DFT results

Crystal  Space group  Case  experiment  Method  Remark  Result
Fe13Ge3  Pm-3m, No. 221  antimony on the germanium site, 1/6 substitution  -  DFT-PBEsol  -  average DOS within approximately ±0.4 eV of the Fermi level 0.940 states/eV per atom; spin polarization near the Fermi level -3.94 %; total magnetization of the cell 49.77 μB; largest local spin magnetic moment μ_spin 2.516 μB
Ti2Ni (100)  I4/mcm, No. 140  film 11.9 angstroms in thickness  -  MEAM (force field)  -  specific surface energy 3.27 J m-2
Sr3PtSn3  P-1, No. 2  neutral nitrogen in an interstitial position, periodic cell with 28 atoms  -  hybrid DFT (HSE06)  -  average DOS within approximately ±0.4 eV of the Fermi level 0.342 states/eV per atom
PbFCl-type CaHCl  P4/nmm  neutral H vacancy, 48-atom cell, from the pure elements  -  vdW-DF2  doubtful: it includes the strain energy of another functional's geometry  defect formation enthalpy ΔHf 1.59 eV
Ti3CrCN3  R3m, No. 160  -  -  PBEsol+DMFT  -  largest long-lived d-shell local moment in the paramagnetic state 1.968 μB; largest instantaneous d-shell magnetic moment 2.477 μB
SrIr2SnSb (100)  P4/nmm, No. 129  film 6.6 angstroms in thickness  -  r2SCAN+SOC  doubtful: it includes the strain energy of another functional's geometry  specific surface energy 0.98 J m-2
V9Ir (100)  C2/m, No. 12  film 18.0 angstroms in thickness  -  hybrid DFT (HSE06)  doubtful: it includes the strain energy of another functional's geometry  specific surface energy 3.50 J m-2
RbKPtTe2  Imm2  Na substituting for Rb, 1 in 8  -  hybrid DFT (HSE06)  -  theoretical largest Eg near the Fermi energy 1.483 eV; theoretical HOMO-LUMO gap 1.483 eV
La6Sc3CoPt5  C2/m, No. 12  two solute atoms far from each other  -  mBEEF  -  average DOS within approximately ±0.4 eV of the Fermi level 0.958 states/eV per atom
Li2TaNbO6  R3, No. 146  zirconium on the tantalum site, 1/4 substitution  -  DFT-PBEsol  -  lattice parameter a 5.152 Å; unit-cell parameter c 13.88 Å; avg. dopant–NN distance (6 neighbors) 2.081 Å; relative change in volume per atom 1.213 %
Pd4Au3  Immm  (110) surface, 11.4 Å film  -  r2SCAN+D3(BJ)-ATM  -  workfunction 5.36 eV
orthorhombic zinc germanium nitride  Pna2_1, No. 33  -  band gap 3.42 eV (powder)  hybrid DFT (HSE06)  -  theoretical largest Eg near the Fermi energy 3.259 eV; theoretical HOMO-LUMO gap 3.259 eV